Computed values

- half-Heusler SnMnAu: r2SCAN average volume per atom 21.3 Å3/atom
- CoFeB (space group Ima2): PET-OMat-S (machine-learned potential) average volume per atom 8.9 Å3/atom
- rhombohedral Mo6SbS8 (space group R-3), (0001) in-plane biaxial strain of +1.5%: PBEsol average volume per atom 18.1 Å3/atom
- tetragonal Pd3Pt3La2 (space group P-4m2), (100) in-plane biaxial strain of -1%: PET-OMAD-S (machine-learned potential) average volume per atom 18.0 Å3/atom
- LaTiGa4 (space group P6/mmm): PBEsol average volume per atom 18.9 Å3/atom
- zabuyelite (lithium carbonate) (space group C2/c): rev-vdW-DF2 average volume per atom 10.0 Å3/atom; vs measured: volume = 9.74 Å³/atom (diffraction)
- monoclinic HfS2 (hafnium disulfide) (space group P2_1/c): PET-MAD-S 1.6 (machine-learned potential) average volume per atom 20.3 Å3/atom
- triclinic In3As2Sb (space group P1), (010) in-plane biaxial strain of +1.5%: PBEsol (remark: doubtful: it relaxed to a cell whose proportions differ from the given one's by over 8%) average volume per atom 30.9 Å3/atom
- monoclinic Y4O3S3 (space group P2/m): SevenNet-l3i5 (machine-learned potential) average volume per atom 18.6 Å3/atom
- pseudobrookite-type magnesium dititanate: GFN1-xTB (tight binding) average volume per atom 9.9 Å3/atom; vs measured: volume = 11.37 Å³/atom (diffraction)
- monoclinic CrV3O8 (space group C2/m), (100) in-plane biaxial strain of +3%: PET-OMat-S (machine-learned potential) average volume per atom 10.5 Å3/atom
- tetragonal BiSH (space group P4/nmm): PBE average volume per atom 17.2 Å3/atom
- Ni2ZnSi (space group Fm-3m): r2SCAN average volume per atom 11.1 Å3/atom
- tetragonal FeLa2O4 (space group I4/mmm): PET-OMat-S (machine-learned potential) average volume per atom 13.9 Å3/atom
- tetragonal NbHfO4 (space group P-4m2), (001) in-plane biaxial strain of -1%: PET-MAD-S 1.6 (machine-learned potential) average volume per atom 10.6 Å3/atom
- tetragonal BiPbPd (space group I4mm), (001) in-plane biaxial strain of +0.5%: optB88-vdW average volume per atom 27.0 Å3/atom
- rhombohedral IrTiO3 (space group R3c): LDA average volume per atom 10.3 Å3/atom
- Mo (molybdenum), under uniaxial strain of +2.4% in the [111] direction: LDA average volume per atom 15.2 Å3/atom; vs measured: unstrained Mo (Im-3m): volume = 15.57 Å³/atom (diffraction)
- Pt4GeSi3 (space group Pm): PET-OMat-S (machine-learned potential) average volume per atom 15.7 Å3/atom
- tetragonal V5B2Si (space group I4/mcm), under uniaxial strain of +1% in the [001] direction: r2SCAN average volume per atom 11.2 Å3/atom; vs measured: unstrained V5B2Si (I4/mcm): volume = 11.38 Å³/atom (diffraction)
- γ-tungsten(VI) oxide, under uniaxial strain of +1% in the [100] direction: PBE average volume per atom 14.4 Å3/atom; vs measured: unstrained WO3 (P21/c): volume = 13.22 Å³/atom (diffraction)
- trigonal RuHf2N3 (space group P-3m1): PBE average volume per atom 11.1 Å3/atom
- BaZrSn2O7 (space group Imma): PBEsol average volume per atom 13.4 Å3/atom
- tetragonal Hg2CdMg2Te5 (space group I-4m2), (110) in-plane biaxial strain of -3%: PET-MAD-S 1.6 (machine-learned potential) average volume per atom 34.0 Å3/atom
- orthorhombic IrCa2O4 (space group Cmce): PBEsol average volume per atom 12.4 Å3/atom; vs measured: IrCa2O4 (P-62m): volume = 11.70 Å³/atom (diffraction)
- ferroelectric lithium tantalate (space group R3c): LDA average volume per atom 10.2 Å3/atom; vs measured: volume = 10.57 Å³/atom (293 K, diffraction)
- cubic SnPb (space group Pm-3m): PBEsol average volume per atom 28.0 Å3/atom
- tetragonal Ni5Pt2Fe (space group P4/mmm), (001) in-plane biaxial strain of +0.75%: EAM (force field) average volume per atom 11.6 Å3/atom
- orthorhombic Al2GaSc2As5 (space group Imm2): SevenNet-0 (machine-learned potential) average volume per atom 25.4 Å3/atom
- orthorhombic PbZrSr2O6 (space group Amm2): SevenNet-0 (machine-learned potential) average volume per atom 15.4 Å3/atom
- orthorhombic Zn6AuNi5 (space group Pmmm): SevenNet-0 (machine-learned potential) (remark: doubtful: it relaxed to a cell whose proportions differ from the given one's by over 8%) average volume per atom 12.8 Å3/atom
- tetragonal CuCdO2 (space group P4/mmm): PET-OMat-S (machine-learned potential) average volume per atom 11.9 Å3/atom